HISS run on CdAl4P4Se (space group R3m), neutral P vacancy (site 2 of 4), 40-atom cell finished: computed gap between filled and empty levels = 0.000 eV
r2SCAN meta-GGA run on RhAg2Zn3 (space group P4/mmm, no. 123) finished: bulk modulus = 121 GPa
MACE-MPA-0 (machine-learned potential) run on NiPtCu12 (space group P-1, no. 2) finished: energy of formation = 0.0 eV per atom
HSE06 hybrid DFT run on AuBi, (10-10) film, about 12 Å thick, with Sn for the outermost Bi finished: density of states within about 0.2 eV of the Fermi level = 0.291 states/eV per atom
rVV10 run on Sn2TiS4Te2 (space group C2/m, no. 12) finished: density of states within about 0.4 eV of the Fermi level = 0.310 states/eV per atom, shear modulus (Hill average) = 15.64 GPa, Young's modulus (Hill average) = 39.71 GPa, highest zone-centre vibration of the computed cell = 309.3 cm⁻¹, Poisson's ratio (Hill average) = 0.269
HISS run on PbO (space group P212121), (100) surface, 7.9 Å film finished: computed band gap = 3.0 eV [experimental value: bulk PbO (P4/nmm): band gap = 1.94 eV (300 K, optical absorption)]
r2SCAN meta-GGA run on Hf5Ga2N3 (space group R-3m) finished: lattice constant a = 3.191 Å, lattice constant c = 49.65 Å
r2SCAN+D3(BJ) run on TaW2S3Se3 (space group Cm, no. 8), sheet, 3 layers (remark: doubtful) finished: work function = 5.3 eV
SG4 run on Y3Sn4 (space group Cmcm) finished: density of states within about 0.4 eV of the Fermi level = 0.401 states/eV per atom
HSE06 hybrid DFT run on Y2BiO2 (space group I4/mmm, no. 139), In at the Y position, 1 in 10 (remark: doubtful: it includes the strain energy of another functional's geometry) finished: substitution energy = 5.3 eV
HSE06 hybrid DFT run on SrHgPb (space group P63mc), (11-20) surface, 5.0 Å film (remark: doubtful: it includes the strain energy of another functional's geometry) finished: surface energy = 0.6 J/m²
BEEF-vdW run on Nb2Ru3In (space group P4/mmm, no. 123), neutral Nb on the In site, 24-atom cell finished: density of states within about 0.4 eV of the Fermi level = 1.066 states/eV per atom
r2SCAN meta-GGA run on Ti2Nb2CN3 (space group C2/m, no. 12) finished: energy of formation = -1.4 eV per atom
r2SCAN+SOC run on UReB3 (space group P63/mmc, no. 194), La at the U position, 1 in 6 finished: substitution energy = 1.9 eV
DFT (PBEsol) run on Y6N5F (space group C2/m, no. 12), (010) slab, 10.3 Å film finished: density of states within about 0.2 eV of the Fermi level = 0.267 states/eV per atom
rev-vdW-DF2 run on Ru2PtNiAl4 (space group P4/mmm, no. 123), (110) slab, 10.6 Å film (remark: doubtful: it includes the strain energy of another functional's geometry) finished: surface energy = 2.1 J/m²
DFT-LDA run on L12 Pt3Sn (space group Pm-3m), (311) surface, 7.2 Å film (remark: doubtful: it includes the strain energy of another functional's geometry) finished: surface energy = 1.9 J/m²
DFT-LDA run on K5H4F (space group Immm, no. 71) finished: mean electron mass = 0.61 electron masses
HSE06 hybrid DFT run on IrNi5 (space group Cm, no. 8), (010) slab, 5.1 Å film (remark: doubtful: it includes the strain energy of another functional's geometry) finished: surface energy = 1.9 J/m²
r2SCAN meta-GGA run on Sc2MnTeO8 (space group Cmmm, no. 65), neutral Mn on the Sc site, 24-atom cell finished: net spin moment of the cell = 10 μB, largest spin moment on one atom = 3.269 μB
HISS run on NbRh (space group Pmma), (001) surface, 14.4 Å film finished: computed band gap = 0.0 eV [experimental value: bulk NbRh (L1_0, P4/mmm): band gap = 0 eV (a metal, no gap)]
r2SCAN+SOC run on HfZrPd2Ge4 (space group P4mm, no. 99) finished: density of states within about 0.4 eV of the Fermi level = 0.510 states/eV per atom
HSE06 hybrid DFT run on CuBS2 (space group I-42d) finished: computed widest gap near the Fermi level = 2.786 eV, computed gap between filled and empty levels = 2.786 eV [experimental value: optical gap = 3.61 eV (at an unstated temperature, by diffuse reflectance, on a powder)]
r2SCAN meta-GGA run on Hf9BiSi5 (space group C2/m), far pair finished: shortest distance between the two Bi atoms = 4.538 Å
HISS run on TaNb3V2C3 (space group P3m1, no. 156) finished: density of states within about 0.4 eV of the Fermi level = 0.291 states/eV per atom
DFT (PBEsol) run on FrAlPo2 (space group C2/c, no. 15), (100) slab, 11.2 Å film finished: electron affinity = 2.9 eV
r2SCAN meta-GGA run on Hf3Ti3GeSi2 (space group P-62m) finished: density of states within about 0.2 eV of the Fermi level = 0.492 states/eV per atom
HSE12 run on LaBiO4 (space group C2/c, no. 15), (001) slab, 6.2 Å film finished: ionization potential = 6.8 eV
v2-sregTM run on CoFe (space group P4mm, no. 99) finished: density of states within about 0.4 eV of the Fermi level = 0.625 states/eV per atom, spin polarisation near the Fermi level = -53.40 %, largest spin moment on one atom = 2.805 μB [experimental value: Fe0.5Co0.5 (B2, Pm-3m): ordered moment = 3 μB (for Fe, ordered alloy, approximate value, polarised neutron diffraction)]
SevenNet-l3i5 (machine-learned potential) run on SrOs2O6 (space group P-31m, no. 162) finished: volume = 14 Å³ per atom
DFT (PBEsol) run on In3Al2N4As (space group R3m, no. 160), (11-20) slab, 3.5 Å film finished: computed band gap = 1.6 eV
DFT (PBEsol) run on Mg5SSe4 (space group Immm, no. 71), (010) slab, 5.4 Å film finished: ionization potential = 5.5 eV